Computed values

Task: estimate the r2SCAN+rVV10 result for the (310) cubic ordered AlSb0.75As0.25 surface [P-43m].
Answer: surface energy 0.91 J/m2

Q: What does HSE06 hybrid DFT give for triclinic Bi7WSi8O28 [P1]?
A: The calculated band gap is 2.06 eV.

Task: estimate the r2SCAN meta-GGA result for orthorhombic Ba2LaCu3O7 [Pmmm].
Answer: bulk modulus 125 GPa

Task: estimate the r2SCAN+rVV10 result for monoclinic KAgPS3 [C2/m].
Answer: elongation of the equilibrium shape 2.45, flatness of the equilibrium shape 1, share of the equilibrium shape on its main form of face 51 %, mean surface energy of the equilibrium shape 0.32 J/m², formation energy of a 5 nm particle -0.623 eV per atom and sphericity of the equilibrium shape 0.83

Q: What does r2SCAN+rVV10 give for the (331) cubic Ni2HfGa surface [Fm-3m] (treated as non-magnetic)?
A: The surface energy is 2.32 J/m2.

Q: What does a hybrid's calculation of manganese's light (HSE06 ΔSCF on r2SCAN+U's structure, scaled to measurement) give for wurtz-stannite AgCd2GaS4?
A: The energy of Mn²⁺'s emission is 2.182 eV.

Q: What does r2SCAN meta-GGA give for rhombohedral Tm2GeTe [R-3m]?
A: The bulk modulus is 67 GPa.

Q: What does r2SCAN+rVV10 give for tetragonal ThB4 [P4/mbm]?
A: The bulk modulus is 207 GPa.

Q: What does r2SCAN meta-GGA give for monoclinic CuScW2O8 [C2/c]?
A: The energy of a vacancy of O in a face is 4.71 eV.

Q: What does HSEsol give for triclinic Ag16In8Al8PoSe31 [P1]?
A: The density is 5.56 g/cm³ and the energy above competing phases is 6 meV/atom.

Task: estimate the r2SCAN meta-GGA result for Sr2Cu3O5 [Cmmm].
Answer: density 5.63 g/cm³, energy above competing phases 7 meV/atom and cohesive energy 4.65 eV/atom

Task: estimate the r2SCAN meta-GGA result for rhombohedral Ba4ZrO6 [R-3c].
Answer: density 6.05 g/cm³, energy above competing phases 53 meV/atom and cohesive energy 5.91 eV/atom

Q: What does r2SCAN meta-GGA give for SrHf2N3 [P-3m1]?
A: The shear modulus is 142 GPa and the Young's modulus is 343 GPa.

Task: estimate the r2SCAN meta-GGA result for the (105) surface of Pd4Cu [I4/mmm].
Answer: surface energy 1.55 J/m2

Q: What does r2SCAN meta-GGA give for tetragonal Pr2NbSbO8 [I-4m2]?
A: The shear modulus is 40 GPa and the Young's modulus is 107 GPa.

Q: What does r2SCAN meta-GGA give for trigonal Ti6B [P-31c] (treated as non-magnetic)?
A: The energy of formation is -0.04 eV/atom.

When CoSbS (Pmn21) is measured, the volume is 17.15 Å³/atom (diffraction).
Task: estimate the r2SCAN+rVV10 result for CoSbS [P213].
Answer: volume 16.4 Å³/atom

Task: estimate the r2SCAN+D4 result for the (10-11) surface of Ge3TeSe2 [P3m1].
Answer: surface energy 0.43 J/m2

Q: What does r2SCAN+rVV10 give for the (110) monoclinic C6N4 surface [P2_1/c]?
A: The surface energy is 0.18 J/m2.

Q: What does r2SCAN meta-GGA give for cubic NiCdBi [F-43m]?
A: The net moment is 0.00 μB/atom.

Task: estimate the r2SCAN+rVV10 result for trigonal Sr2CdIn3 [P3m1].
Answer: bulk modulus 40 GPa

Q: What does r2SCAN+rVV10 give for rhombohedral Zn3In2Te6 [R3]?
A: The net moment is 0.00 μB/atom.

Q: What does the study of a defect (r2SCAN, against HSE06's band edges) give for Mo replacing Ga (Mo_Ga) in monoclinic CaGa2O4?
A: The defect's formation energy in mid-gap, under the growth that favours it is 0.15 eV.

As measured, Nb3Ga (Pm-3n) has a band gap of 0 eV (a metal, no gap).
Q: What does DFT (PBEsol) give for A15 Nb3Ga (compare: mixture)?
A: The band gap in PBEsol is 0.00 eV.